We ran PBEsol on AlN (aluminium nitride) (+2.4% equibiaxial strain in (0001)) (remark: without LO-TO splitting) and found that its highest Γ-point phonon frequency is 695 1/cm. Experimentally, AlN (F-43m) has a highest zone-centre phonon of 646 cm⁻¹ (film, infrared spectroscopic ellipsometry).

When Cd₂STe in P3m1, trigonal (+3% equibiaxial strain in (0001)) is calculated with Stillinger-Weber (force field) (remark: without LO-TO splitting), the highest Γ-point phonon frequency is 332 1/cm.